GGA-PBE run on Li2MgMnPd4 (R-3m, #166) finished: net magnetic moment μ = 0.6 μB/atom
GGA-PBE run on ZrTi2VS8 (P2/m, #10) finished: net magnetic moment μ = 0.1 μB/atom
GGA-PBE run on FeCoGa2 (P4/mmm, #123), ε_[110] = -1.2%, uniaxial finished: net magnetic moment μ = 0.1 μB/atom
GGA-PBEsol run on barium manganese trioxide (BaMnO3) (R3m, #160), ε_biax = +3% in the (0001) plane finished: net magnetic moment μ = 0.2 μB/atom
HSEsol run on HfWTi2O8 (Cmm2, #35) finished: net magnetic moment μ = 0.2 μB/atom
GGA-PBEsol run on Co2Ni2Cu (R3m), +0.75% biaxial strain in the (0001) plane finished: net magnetic moment μ = 0.8 μB/atom
PBE+rVV10L+U run on manganous sulfide (MnS) (R-3m, #166), ε_[0001] = +1.6%, uniaxial finished: net magnetic moment μ = 0.0 μB/atom
optB86b-vdW run on V2STe2 (P-6m2, #187), spin-polarized, FM finished: net magnetic moment μ = 0.2 μB/atom
TPSS run on MnBi2S4 (R-3m, #166) finished: net magnetic moment μ = 0.7 μB/atom
DFT-LDA run on IrCo3 (P-6m2, #187), ε_biax = +1% in the (0001) plane finished: net magnetic moment μ = 1.1 μB/atom
DFT-LDA run on fcc nickel finished: net magnetic moment μ = 0.6 μB/atom; vs lab value: saturation moment per atom = 0.604 μB (extrapolated to 0 K)
DFT-LDA run on CoPdNi (P3m1, #156) finished: net magnetic moment μ = 0.9 μB/atom
vdW-DF-C09 run on CaCu5-type YCo5, ε_biax = -0.5% in the (0001) plane finished: net magnetic moment μ = 1.1 μB/atom; vs lab value: unstrained YCo5 (P6/mmm): saturation moment per atom = 1.367 μB
GGA-PBEsol run on Cu2FeTiSe4 (I-42m) finished: net magnetic moment μ = 0.0 μB/atom
GGA-PBEsol run on LiSbCr4O8 (Imm2, #44) finished: net magnetic moment μ = 0.0 μB/atom
GGA-PBEsol run on RbInCu2O4 (Amm2, #38), in the KInCu2O4 lattice finished: net magnetic moment μ = 0.1 μB/atom